Computed values

With PBEsol, we obtain for platinum (Pt) (space group #225) (at 3 GPa) a near-Fermi-level density of states (DOS, window half-width ≈ 0.2 eV) of 1.755 states/eV per atom and a ⟨v_F⟩ of 4.380 10⁵ m/s.
Calculations on molybdenum monoarsenide (MoAs) (space group #194) with LDA yield a near-Fermi-level density of states (DOS, window half-width ≈ 0.2 eV) of 0.495 states/eV per atom.
As measured, unstrained CoPd (alloy, Fm-3m) has an ordered moment of 2 μB (for Co, neutron diffuse scattering). With PBEsol, we obtain for CoPd (space group #156) (+0.75% uniaxial strain along [1-100]) a near-Fermi-level density of states (DOS, window half-width ≈ 0.2 eV) of 0.937 states/eV per atom, a spin polarisation near the Fermi level of -67.34 %, a maximum atom-resolved spin moment of 1.941 μB, an elastic strain energy of 0.555 meV atom⁻¹ and an applied uniaxial stress (σ > 0 for tension) of 1.863 GPa.
With r2SCAN, we obtain for CoNiSi₂ (space group #26) a near-Fermi-level density of states (DOS, window half-width ≈ 0.2 eV) of 0.317 states/eV per atom.
With PBE, we obtain for CoPtAl₂ (space group #123) a near-Fermi-level density of states (DOS, window half-width ≈ 0.2 eV) of 0.347 states/eV per atom, a ⟨v_F⟩ of 6.434 10⁵ m/s, a spin polarisation near the Fermi level of 20.51 % and a maximum atom-resolved spin moment of 0.795 μB.
Calculations on rutile vanadium dioxide with LDA yield a near-Fermi-level density of states (DOS, window half-width ≈ 0.2 eV) of 0.740 states/eV per atom, a spin polarisation near the Fermi level of 33.40 % and a maximum atom-resolved spin moment of 0.632 μB.
With PBE+U, we obtain for CaCdO₂ (space group #123) a near-Fermi-level density of states (DOS, window half-width ≈ 0.2 eV) of 0.091 states/eV per atom.
With rev-vdW-DF2, we obtain for WTiTe₄ (space group #187) a near-Fermi-level density of states (DOS, window half-width ≈ 0.2 eV) of 0.346 states/eV per atom.
Calculations on HfTaS₃Se (space group #156) with PBE+D3(BJ) yield a near-Fermi-level density of states (DOS, window half-width ≈ 0.2 eV) of 0.368 states/eV per atom, a G_VRH of 32.79 GPa, a polycrystalline Young's modulus (Hill) of 78.68 GPa, a c11 of 149.0 GPa, a c12 of 29.53 GPa and a c13 of 8.94 GPa.
With TPSS, we obtain for IrCuAl₄ (space group #123) a near-Fermi-level density of states (DOS, window half-width ≈ 0.2 eV) of 0.414 states/eV per atom.
With PBE, we obtain for SnSi₃C₂Ge₂ (space group #25) a near-Fermi-level density of states (DOS, window half-width ≈ 0.2 eV) of 0.338 states/eV per atom.
Calculations on WZr₃Si₂Ge₂ (space group #6) with rSCAN yield a near-Fermi-level density of states (DOS, window half-width ≈ 0.2 eV) of 0.481 states/eV per atom.